Computed values

r2SCAN+D3(BJ) predicts that a nanosheet of CNH<sub>6</sub>F (No. 160) (2 monolayers) has a theoretical E<sub>g</sub> (direct) of 3.994 eV.

HSE06 gives a (0 0 1) slab of FLi<sub>4</sub>N (No. 88) (7.4 Å thick) a theoretical E<sub>g</sub> (direct) of 1.739 eV.

PBEsol predicts that Sc3In2N5 (C2/m) has a theoretical E<sub>g</sub> (direct) of 1.449 eV.

LDA gives α-quartz GeO<sub>2</sub> (No. 152) a theoretical E<sub>g</sub> (direct) of 3.154 eV. As measured, GeO2 (P3121) has a band gap of 6.6 eV (hexagonal, quartz type).

PBE0@PBE predicts that a sheet of monoclinic InSe (C2/m) (3 layers) has a theoretical E<sub>g</sub> (direct) of 2.770 eV. As measured, bulk InSe (rhombohedral, R3m) has a smallest direct gap of 1.35 eV.

PBEsol predicts that a (11-20) slab of rhombohedral LiNbO<sub>3</sub> (No. 161) (7.7 Å thick) has a theoretical E<sub>g</sub> (direct) of 2.873 eV. As measured, bulk LiNbO3 (R3c) has a smallest direct gap of 4.0 eV (single crystal, 298 K, direct transition).

PBE predicts that a (1 1 0) slab of thortveitite (O<sub>7</sub>Sc<sub>2</sub>Si<sub>2</sub>) (No. 12) (10.2 Å thick) has a theoretical E<sub>g</sub> (direct) of 4.240 eV.

HSE06@PBE gives a sheet of Ga2SeS (P3m1) (3 layers) a theoretical E<sub>g</sub> (direct) of 2.145 eV.

PBEsol gives a (1 1 0) slab of rock-salt BaS (11.4 Å thick) a theoretical E<sub>g</sub> (direct) of 1.538 eV. Experiment gives bulk BaS (NaCl type, Fm-3m) a smallest direct gap of 3.94 eV (single crystal, 2 K, direct gap at X point).

PBEsol predicts that the (100) surface of ZrTiO4 (Pmn21) (3.9 Å film) has a theoretical E<sub>g</sub> (direct) of 4.239 eV. Experimentally, bulk ZrTiO4 (alloy, Pbcn) has a band gap of 3.65 eV (diffuse reflectance at room temperature).

PBE0@PBE gives a (1 1 0) slab of 3C-CSi (6.2 Å slab, dangling bonds saturated with H) a theoretical E<sub>g</sub> (direct) of 4.101 eV. Measurements on bulk CSi (3C, F-43m) find a smallest direct gap of 5.8 eV (X5v-X1c critical point transition, assigned with band calculation, reflectivity).

PBE+D4 gives a film, in (11-20) orientation, of GaSb (around 8 angstroms thick, outermost antimony swapped out for phosphorus) a theoretical E<sub>g</sub> (direct) of 1.381 eV.

HSE06@PBE gives the (10-10) surface of wurtzite MgO (P63mc) (8.6 Å film) a theoretical E<sub>g</sub> (direct) of 4.615 eV. In the lab, bulk MgO (rock salt, Fm-3m) shows a band gap of 7.7 eV.

HSE06@PBE gives a (11-20) slab of A-type O<sub>3</sub>Y<sub>2</sub> (No. 164) (5.5 Å thick) a theoretical E<sub>g</sub> (direct) of 3.756 eV. In experiments on bulk O3Y2 (Ia-3), the band gap is 5.6 eV (approximate value).

HSE06 gives a nanosheet of ordered BiOCl<sub>0.75</sub>Br<sub>0.25</sub> (No. 38) (2 monolayers) a theoretical E<sub>g</sub> (direct) of 3.502 eV.

r²SCAN predicts that a nanosheet of ordered PtS<sub>0.5</sub>Se<sub>1.5</sub> (No. 6) (1 ML) has a theoretical E<sub>g</sub> (direct) of 1.772 eV.